Computed values

NiSnF6 (R-3), at 5 GPa / MS-PBEl / volume: 12 Å³ per atom [expt.: NiSnF6 (R-3) at ambient pressure: volume = 13.18 Å³/atom (diffraction)]
lead bismuth indium sulfide Pb2BiInS5 (Cmc21) / r2SCAN / volume: 25 Å³ per atom
ordered PbHf0.5Ti0.5O3 (Imm2), at a pressure of 4 GPa / MS0 / volume: 14 Å³ per atom
PbPtSbO6 (P312) / r2SCAN / volume: 13 Å³ per atom
Bi2TlO4F (C2/m) / SevenNet-0 (machine-learned potential) / volume: 15 Å³ per atom
CsIrS2 (P63/mmc) / vdW-DF-cx / volume: 22 Å³ per atom
tin silicide SnSi2 (P3m1), +3.6% (0001) biaxial strain / r2SCAN / volume: 26 Å³ per atom
V-Au compound VAu5 (Amm2) / HSE06 (remark: doubtful) / volume: 17 Å³ per atom
ordered Si0.5Ge0.5 (P-4m2), under uniaxial strain of +1% in the [100] direction / PBEsol / volume: 21 Å³ per atom
Nb-W compound Nb3W5 (Im-3m) / r2SCAN / volume: 17 Å³ per atom
ordered Cd0.2Hg0.2Zn0.6S (R3m) / r2SCAN / volume: 22 Å³ per atom
silver boride Ag2B (P-3m1) / PET-OMat-S (machine-learned potential) / volume: 14 Å³ per atom
CaIrCoSi2 (I-4m2) / optPBE-vdW / volume: 16 Å³ per atom
barium magnesium bismuth fluoride BaMgBiF (P4/nmm), +2% (001) biaxial strain / PBEsol / volume: 26 Å³ per atom
Mn-Fe-Ni-Ga compound MnFeNiGa (F-43m) / r2SCAN / volume: 12 Å³ per atom
Ba2SeH2 (P-3m1) / HSE06 / volume: 27 Å³ per atom